Simulation summary

[non-SCC DFTB (tight binding)] moganite (silica), +1% biaxial strain in the (010) plane: volume per atom = 13 Å³/atom [experiment: unstrained SiO2 (C2/c): volume = 12.67 Å³/atom (298 K, diffraction)]
[r²SCAN] FePt3 (P4/mmm): volume per atom = 15 Å³/atom [experiment: FePt3 (Pm-3m): volume = 14.42 Å³/atom (diffraction)]